{"formula": "InScO3", "sg": "R-3", "case": "neutral indium-on-scandium antisite (In(Sc)), vs. pure elements, 40 atoms/cell", "xc": "r2SCAN", "energy of formation [eV]": 5.07}
{"formula": "alpha-LiAlO2", "sg": "R-3m", "case": "neutral Al-on-Li antisite, 64-atom cell, from the pure elements", "xc": "PBE", "energy of formation [eV]": 6.49}
{"formula": "Hf4CN3", "sg": "C2/m", "case": "zirconium substitutional on hafnium (Zr(Hf)) (next to 1 C and 5 N), dopant: Zr, 12.5%", "xc": "vdW-DF-C09", "electronic DOS in a window of about ±0.4 eV centered on the Fermi energy [states/eV per atom]": 0.268}
{"formula": "2H-tin disulfide", "case": "2D form, thickness of 4 layers", "xc": "HSE06@PBE", "electron affinity χ [eV]": 4.98, "measured": "SnS2 (P-3m1): electron affinity = 4.16 eV (single crystal, 300 K, slight surface contamination, possible band bending, XPS and IPES)"}
{"formula": "TiTaW2", "sg": "Cmm2", "xc": "LDA", "bulk modulus [GPa]": 234}
{"formula": "ReSSe", "sg": "P-1", "case": "sheet, 2 layers", "xc": "PBE+D3(BJ)", "ionisation energy [eV]": 5.21}
{"formula": "CuZrSiAs (100)", "sg": "P4/nmm", "case": "t_film = 3.6 Å", "xc": "PBE", "electronic DOS in a window of about ±0.2 eV centered on the Fermi energy [states/eV per atom]": 0.645}
{"formula": "C15 yttrium dialuminide", "case": "gallium substitutional on aluminum (Ga(Al)), on 1 of 16 sublattice sites", "xc": "r2SCAN", "remark": "doubtful", "electronic DOS in a window of about ±0.4 eV centered on the Fermi energy [states/eV per atom]": 0.448}
{"formula": "YGe3 (001)", "sg": "Cmcm", "case": "t_film = 5.8 Å", "xc": "PET-OMAD-S (machine-learned potential)", "E_surf [J m-2]": 1.14}
{"formula": "Fe6HfGe6", "sg": "P6/mmm", "xc": "PBEsol", "remark": "not the ground state", "total magnetic moment per atom [μ_B/atom]": 0.59}
{"formula": "wurtzite cadmium telluride", "sg": "P63mc", "xc": "PBEsol", "atomic volume [Å3/atom]": 33.9, "measured": "CdTe (F-43m): volume = 34.01 Å³/atom (diffraction)"}
{"formula": "C49 titanium disilicide (001)", "case": "t_film = 7.1 Å", "xc": "LDA", "electronic DOS in a window of about ±0.2 eV centered on the Fermi energy [states/eV per atom]": 0.458}
{"formula": "Co4AlGa3", "sg": "Im-3m", "xc": "r2SCAN", "electronic DOS in a window of about ±0.4 eV centered on the Fermi energy [states/eV per atom]": 0.465, "GH [GPa]": 97.67, "E_Hill [GPa]": 252.4, "largest normal-mode wavenumber at the simulation cell's Brillouin-zone center [cm^-1]": 356.9, "enthalpy of mixing ΔH_mix from the Pm-3m end members CoGa and CoAl [meV/atom]": -1.154, "VRH Poisson's ratio": 0.292}
{"formula": "CoFeYB2", "sg": "I-4m2", "xc": "PBEsol", "atomic volume [Å3/atom]": 11.7}
{"formula": "Pb5SSe2Te2 (11-20)", "sg": "R3m", "case": "t_film = 8.8 Å", "xc": "RPBE", "remark": "doubtful: it includes the strain energy of another functional's geometry", "E_surf [J m-2]": 0.12}
{"formula": "w-boron nitride (11-20)", "sg": "P63mc", "case": "t_film = 7.6 Å", "xc": "PBE", "remark": "doubtful: it includes the strain energy of another functional's geometry", "E_surf [J m-2]": 2.42}